Calculated properties

* cubic RuTaLiSi (F4̄3m): SCAN cell volume per atom 13.3 A^3/atom
* PdAgO2 (P2/m): GGA-PBEsol cell volume per atom 13.0 A^3/atom
* ScAl2N3 (P3m1): PET-MAD-S 1.6+D3(BJ) (machine-learned potential) cell volume per atom 11.6 A^3/atom
* Cs2SeI4 (I4/mmm), -3% biaxial strain in the (001) plane: r2SCAN+D4 cell volume per atom 49.5 A^3/atom
* Hf2TiGeO8 (C222): r²SCAN cell volume per atom 12.5 A^3/atom
* trigonal PbGe₈Si₃ (P3m1), at 4 GPa: vdW-DF2 cell volume per atom 24.7 A^3/atom
* tetragonal Zn₃HfCd₂ (P4/mmm): r2SCAN+SOC cell volume per atom 17.6 A^3/atom
* hexagonal La₂RbCsO₄ (P6̄m2): AM05 cell volume per atom 20.1 A^3/atom
* BiSbIn2O6 (R3): r2SCAN50 cell volume per atom 15.1 A^3/atom
* B-type Sc2O3 (C2/m), -1.5% uniaxial strain along [001]: rigid-ion Morse (force field) cell volume per atom 11.5 A^3/atom [experiment: unstrained Sc2O3 (Ia-3): volume = 11.89 Å³/atom (296 K, diffraction)]
* cubic perovskite MoBaO₃, +0.5% uniaxial strain along [001]: GGA-PBEsol cell volume per atom 12.9 A^3/atom
* Zr2VB4 (Immm), +2.4% biaxial strain in the (001) plane: PET-OMAD-S (machine-learned potential) cell volume per atom 11.1 A^3/atom